compound; space group; theory; result; observed
ordered Ge0.25Si0.75; P3m1; HSE06; calculated minimum direct band gap 1.451 eV; -
HfZrCO; P4/mmm; PBEsol; "crystal density 10.28 g/cm³; ⟨dNN⟩ 2.279 angstrom; cell length a 3.248 angstrom; lattice constant c 4.558 angstrom; average of the 6 shortest interatomic distances from the O site 2.291 angstrom"; -
intermetallic CdIn; Fd-3m; optB88-vdW; formation energy from the elements 0.04 eV/atom; -
fcc Ca; Fm-3m; PBE; cell volume per atom 42.2 Å³ per atom; volume = 43.34 Å³/atom (diffraction)